Compound	Space group	System	observed	Method	Computed smallest direct gap [eV]
Cd4SSe3	Cm	-	-	HSE06@PBE	1.387
Al2GaP2As	Imm2	(010) slab, 17.6 Å film	-	PBEsol+D3(BJ)	1.477
ordered In0.5Ga0.5P	P3m1	(11-20) slab, 8.0 Å film	bulk In0.5Ga0.5P (alloy, F-43m): band gap 1.9 eV (295 K)	PBEsol+D3	1.730
Al4BiAs2Sb	R3m	(11-20) slab, 10.7 Å film	-	PBE+D3	0.729